At the MACE-MPA-0 (machine-learned potential) level, SiGe (Ama2) shows a volume per atom of 21.7 A^3/atom. At the MACE-MPA-0 (machine-learned potential) level, HfGeO₄ (C2/m) shows a volume per atom of 13.1 A^3/atom. In the lab, HfGeO4 (I41/a) shows a volume of 10.34 Å³/atom (diffraction). According to PBE+D3(BJ), beta-GaSe has a volume per atom of 24.6 A^3/atom. Experimentally, it has a volume of 24.13 Å³/atom (diffraction). According to PET-OMat-S (machine-learned potential), Cu (Fm3̄m) has a volume per atom of 11.8 A^3/atom. Experimentally, Cu (Fm-3m) has a volume of 11.79 Å³/atom (293 K, diffraction). According to PET-OMAD-S (machine-learned potential), ordered InP₀.₅Sb₀.₅ (R3̄m) has a volume per atom of 23.8 A^3/atom. At the LDA level, L10 MnGa shows a volume per atom of 12.2 A^3/atom. According to PBEsol, stishovite (SiO2) (P42/mnm) has a volume per atom of 7.9 A^3/atom. In experiments on it, the volume is 7.75 Å³/atom (diffraction). At the PBE level, ordered In₀.₄Al₀.₆ (P1̄) shows a volume per atom of 21.5 A^3/atom. According to rSCAN, vacancy-ordered double perovskite Cs₂SnCl₆ (Fm3̄m) has a volume per atom of 31.6 A^3/atom. Experimentally, it has a volume of 30.97 Å³/atom (diffraction). According to PBEsol, HfMoFe₄ (P6₃mc) (remark: doubtful) has a volume per atom of 12.4 A^3/atom. At the PBEsol level, ordered MgSe₀.₅S₀.₅ (Cm) shows a volume per atom of 24.3 A^3/atom. According to PBE, ordered TiSi₀.₅Ge₀.₅ (C2/m) has a volume per atom of 15.5 A^3/atom. According to PBE+D3(BJ), ZrSeTe (P3m1) has a volume per atom of 26.3 A^3/atom. At the LDA level, HfZr₂N₃ (P3̄m1) shows a volume per atom of 11.5 A^3/atom. According to RPBE, Li₂MgPb (P6₃/mmc) has a volume per atom of 23.6 A^3/atom. Measurements on Li2MgPb (Fm-3m) find a volume of 19.49 Å³/atom (diffraction). According to PBE, TaNbAsP (Imm2) has a volume per atom of 16.8 A^3/atom. According to PET-OMAD-S (machine-learned potential), Ti2CuAl (Pmmm) has a volume per atom of 14.7 A^3/atom. According to PBE+D3(BJ), MoSSe (Cm) has a volume per atom of 18.4 A^3/atom. According to PBE+D3(BJ), ordered W₀.₅Mo₀.₅S₂ (Cm) has a volume per atom of 17.3 A^3/atom. At the PET-OMat-S (machine-learned potential) level, Ca₃Ag₃AsP₂ (P6̄2c) shows a volume per atom of 20.8 A^3/atom. At the PBE level, Ta₂NbSi₉C₁₂ (P31m) shows a volume per atom of 11.5 A^3/atom. According to PBEsol, TaWC₂ (Pmm2) has a volume per atom of 10.8 A^3/atom. At the PET-OMat-S (machine-learned potential) level, Ta₈Co₃Ni (P422) shows a volume per atom of 15.6 A^3/atom. At the PBE+D3(BJ) level, Au₃CuBi₂In₂Sn (P3m1) shows a volume per atom of 24.1 A^3/atom. At the PBE level, ScAlO₃ (Cm) shows a volume per atom of 11.1 A^3/atom. Measurements on ScAlO3 (Pnma) find a volume of 9.30 Å³/atom (293 K, diffraction). At the r2SCAN level, In₂Al₂N₃P (Cm) shows a volume per atom of 15.1 A^3/atom. At the SevenNet-l3i5+D3(BJ) (machine-learned potential) level, Mg3CdO4 (P-43m) shows a volume per atom of 13.0 A^3/atom. According to PBE, wolframite-type MgWO4 (P2/c) has a volume per atom of 11.3 A^3/atom. When MgWO4 (P2/c) is measured, the volume is 10.98 Å³/atom (diffraction). According to PET-OMat-S (machine-learned potential), Cd₃CoSeS₃ (Amm2) has a volume per atom of 24.8 A^3/atom. According to MACE-MPA-0 (machine-learned potential), ordered Sn₀.₅Ge₀.₅N (Ima2) has a volume per atom of 14.3 A^3/atom. At the PBEsol level, ordered Sn₀.₅Si₀.₅O₂ (Fmmm) shows a volume per atom of 22.9 A^3/atom. At the LDA level, As2Se3 (C2/m) shows a volume per atom of 22.2 A^3/atom. Experimentally, it has a volume of 23.13 Å³/atom (diffraction).